| Crystal | Space group | Case | Theory | Remark | Result | observed |
|---|---|---|---|---|---|---|
| Bi2TiAlO6 | Amm2 | - | DFT-PBEsol | - | N(E) within ~0.2 eV of E_F 0.365 states/eV per atom; spin polarisation near the Fermi level 41.04 %; maximum local spin moment 0.375 μ_B | - |
| In2PAs | P3m1 | - | SevenNet-0 (machine-learned potential) | - | volume per atom 27.9 A^3/atom | - |
| PbSiGe2 | P3m1 | - | DFT-PBEsol | - | formation energy per atom 0.25 eV atom⁻¹ | - |
| Pb2Se2VO8Cl | P21 | under an applied pressure of 2 GPa | DFT-PBEsol | doubtful | harmonic mean of the directional hole effective masses 6.544 m0 | - |
| fluorite-type strontium difluoride | - | (110)-plane biaxial strain: +0.5% | DFT-PBEsol | - | lowest Γ-point phonon frequency excluding acoustic modes (imaginary reported as negative) 206.1 cm⁻¹; average ε_∞ 2.283 | unstrained SrF2 (fluorite, Fm-3m): electronic permittivity 2.07 |
| Mg3Bi2S2Cl8 | C2/m | - | r2SCAN+rVV10 | - | CBM effective mass 0.98 m0 | - |
| SnPb2I6 | P3m1 | (0001)-plane biaxial strain: +1.5% | DFT (LDA) | - | CBM effective mass 0.33 m0 | - |
| Ni6Pd3Fe2Mn | Pmm2 | (001)-plane biaxial strain: +2.4% | DFT-PBEsol | - | N(E) within ~0.4 eV of E_F 0.824 states/eV per atom; spin polarisation near the Fermi level -43.93 %; maximum local spin moment 3.470 μ_B; strain energy per atom 10.19 meV per atom; mean in-plane normal stress in the tension-positive convention 5.455 GPa | - |
| Ni3PtSi4 | Pm | (001)-plane biaxial strain: -0.75% | GFN1-xTB (tight binding) | doubtful: it relaxed to a cell whose proportions differ from the given one's by over 8% | volume per atom 14.5 A^3/atom | - |
| GaB5N6 | P-62m | - | r2SCAN+D3(BJ) | - | volume per atom 9.6 A^3/atom | - |
| SnCo2Au | P-6m2 | FM state | DFT-PBEsol | - | computed band gap E_g 0.00 eV | - |
| Nb2CN | P-3m1 | P-3m1 chemical order, 25% hetero-pairs | PW91 | doubtful: it includes the strain energy of another functional's geometry | E − E(P-3m1 order, 8% unlike pairs) -22.84 meV per atom | - |
| SnAg3P7 | P21/m | biaxially strained by +3% in the (001) plane, cell otherwise fixed | DFT-r2SCAN | - | harmonic mean of the directional hole effective masses 0.656 m0; mean in-plane normal stress in the tension-positive convention 4.420 GPa | - |
| InScSiGeO7 | C2 | C2 chemical order, 0% hetero-pairs | DFT-PBE | - | energy relative to the P1 ordering -0.393 meV per atom | - |
| InAl2GaO6 | Cm | - | GW (G0W0 from PBEsol) | - | computed band gap E_g 4.01 eV | - |
| barium metatitanate (BaTiO3) | Pm-3m | using the BaTaO3 cell parameters | DFT-PBE | - | G_H 85.54 GPa; Hill-averaged Young's modulus 206.2 GPa; stiffness matrix element C11 199.4 GPa; stiffness matrix element C12 75.26 GPa; stiffness matrix element C44 106.0 GPa | unstrained BaTiO3 (cubic, Pm-3m): Young's modulus 120 GPa (ceramic, above Tc), C11 214 GPa, C12 140 GPa, C44 119 GPa; unstrained BaTiO3 (tetragonal, P4mm): shear modulus 67 GPa (polycrystal, 293 K) |
| aluminum trihydride (AlH3) | Pnnm | uniaxial [100] strain of +1% | HSE06@PBE | - | computed band gap E_g 4.23 eV | unstrained AlH3 (R-3c): optical gap 3.72 eV (powder, UV-vis diffuse reflectance absorption edge) |
| zinc tin trioxide (ZnSnO3) | R3c | biaxially strained by +3% in the (0001) plane, cell otherwise fixed | DFT-PBE | without LO-TO splitting | top zone-centre optical mode 580 cm⁻¹ | - |
| Ta3LaO9 | C2/m | uniaxial [010] strain of -1% | PBE0@PBE | - | computed band gap E_g 4.87 eV | unstrained Ta3LaO9 (perovskite): band gap 3.87 eV |
| AlGaIn4P6 | Cm | [001]–[010] shear strain: +3.38% | r2SCAN+D3(BJ) | - | computed minimum direct energy gap 1.412 eV | - |
| In6GeS | P-6m2 | - | DFT-PBEsol | - | volume per atom 29.4 A^3/atom | - |
| HgNCl | P21/c | under an applied pressure of 4 GPa | DFT-r2SCAN | - | unit-cell parameter a 5.975 Å; lattice parameter b 7.529 Å; cell parameter along the c axis 6.825 Å; mass density 6.265 g cm⁻³; average nearest-neighbor distance ⟨d_NN⟩ 2.022 Å | - |
| Y2LuLaO6 | Pm | - | DFT-r2SCAN | - | volume per atom 14.1 A^3/atom | - |
| VTaO5 | Cmcm | - | PBE0 | - | computed minimum direct energy gap 3.020 eV | - |